MACE-MPA-0 (machine-learned potential) predicts that SnLiH3 (P4mm) (remark: without LO-TO splitting) has a highest phonon wavenumber at q = 0 (without LO–TO splitting) of 1297 cm⁻¹. PBE gives rhombohedral BaTiO3 (R3m) (+1% uniaxial strain along [0001]) (remark: without LO-TO splitting) a highest phonon wavenumber at q = 0 (without LO–TO splitting) of 552 cm⁻¹. Measurements on unstrained BaTiO3 (R3m) find a highest zone-centre phonon of 522 cm⁻¹ (single crystal, Raman scattering). MACE-MPA-0 (machine-learned potential) predicts that cubic ReO3 (uniaxial strain ∥ [001]: +1%) (remark: without LO-TO splitting) has a highest phonon wavenumber at q = 0 (without LO–TO splitting) of 694 cm⁻¹. LDA predicts that a sheet of BiSbSe2Te (ε_biax = +1.5% in plane) (remark: without LO-TO splitting) has a highest phonon wavenumber at q = 0 (without LO–TO splitting) of 185 cm⁻¹.